| formula | symmetry | system | theory | result | experiment |
|---|---|---|---|---|---|
| ferroelectric LiNbO3 | R3c | - | DFT-PBEsol | volume 10.5 Å³ per atom | volume 10.62 Å³/atom (300 K, diffraction) |
| klockmannite CuSe | P63/mmc | +0.8% uniaxial strain along [0001] | DFT-PBEsol | mean transverse strain -0.106 % | - |
| SiSn3 | P-6m2, no. 187 | - | DFT-PBEsol | volume 30.6 Å³ per atom | - |
| Pd2SiTeY2 | R3m, no. 160 | - | DFT (LDA) | volume 21.5 Å³ per atom | - |
| Zr3SSe3Te2 | - | sheet | DFT-PBEsol | work function 5.01 eV | - |
| GaInN2 | P3m1 | - | DFT (LDA) | volume 13.0 Å³ per atom | - |
| AuPdSn2 | P-3m1, no. 164 | -1% [0001] uniaxial strain | CHGNet 0.3.0 (machine-learned potential) | energy relative to the unstrained cell 0.232 meV/atom; uniaxial stress, positive in tension -0.358 GPa | - |
| AlMoRu2 | Fm-3m, no. 225 | external pressure of 3 GPa | DFT-PBEsol | lattice constant a 6.033 Å; density 9.831 g/cm³; mean distance to the nearest neighbour 2.613 Å; shortest distance from Ru to its first shell of neighbours 2.613 Å; longest distance from Ru to its first shell of neighbours 2.613 Å; change in volume -1.088 % | - |